Formula & Symmetry & Functional & Remark & Result & experiment \\
\hline
UAsTe & I4/mmm, no. 139 & N12-SX & - & magnetic moment 0.68 μB/atom & saturation moment per atom 0.43 μB (magnetization) \\
RbRhS2 & R-3m & DFT-HSE06 & doubtful: it includes the strain energy of another functional's geometry & formation energy per atom -0.91 eV per atom & - \\